First-principles data

Compound & Symmetry & System & Functional & Remark & Result & observed \\
\hline
FeSnSe2 & P-3m1 & - & GGA-PBE & - & calculated band gap 0.1 eV & - \\
CoGaCrO4 & Imma & - & r²SCAN & - & volume 10 Å³ per atom & - \\
Y(BH4)Br2 & C2/c & - & r²SCAN+rVV10 & - & density 3.30 g/cm³; energy above competing phases -12 meV/atom; cohesive energy 3.81 eV/atom & - \\
Eu1 Ge1 K1 S4 & P21 & - & r²SCAN+rVV10 & the magnetic order is undecided & largest atomic moment 6.35 μB; magnetisation 0.39 T; size of the spin polarisation at Fermi level 95 %; lead of parallel spins over the best other order 1 meV per magnetic atom & - \\
Co2 Gd1 Ni4 Si4 & Amm2 & - & r²SCAN & - & volume 12 Å³ per atom & - \\
As1 Ce1 Fe2 N1 & Cmcm & - & r²SCAN & - & net magnetic moment 0.1 μB per atom & - \\
cobaltous bromide & Pnnm & - & r²SCAN+U+rVV10 & - & formation energy -0.6 eV per atom & CoBr2 (C6, P-3m1): formation enthalpy -220.9 kJ/mol (298 K) \\
bismuthinite (bismuth sulphide) & - & - & GGA-PBE & - & formation energy -0.4 eV per atom & formation enthalpy -143 kJ/mol, or -0.296 eV/atom (298 K) \\
K2BaGeS4 & Cmc21 & - & GGA-PBE & - & volume 29 Å³ per atom & - \\
B2 Ge1 Mg2 Rh5 & P4/mbm & - & GGA-PBE & - & volume 13 Å³ per atom & volume 12.61 Å³/atom (diffraction) \\
H4 Mg2 Pt1 & I4/mmm & - & r²SCANh & - & formation energy -0.4 eV per atom & - \\
titanium(III) phosphide & P63/mmc & spin polarisation off & r²SCAN & - & density 4.23 g/cm³; cohesive energy 5.35 eV/atom; states at Fermi level 0.39 per eV per atom & TiP (P63/mmc): density 4.269 g/cm³ (X-ray) \\
As1 Cu3 S4 & Pmn21 & - & GGA-PBE & - & formation energy -0.2 eV per atom & formation enthalpy -179 kJ/mol (enargite, 298.15 K) \\
α-sodium ferrite & - & - & r²SCAN & - & largest atomic moment 3.90 μB; magnetisation 0.00 T; lead of parallel spins over the best other order -18 meV per magnetic atom & saturation moment per atom 1.25 μB (in a saturating field, pulsed-field magnetization to 25 T); NaFeO2 (β, Pna21): ordered moment 4.2 μB (for Fe, 290 K) \\
O1 Zr6 & C2/m & - & r²SCAN & - & calculated band gap 0.0 eV & - \\
Na3MnS4 & P-421c & - & r²SCAN & - & density 2.45 g/cm³; energy above competing phases 95 meV/atom; cohesive energy 3.26 eV/atom & - \\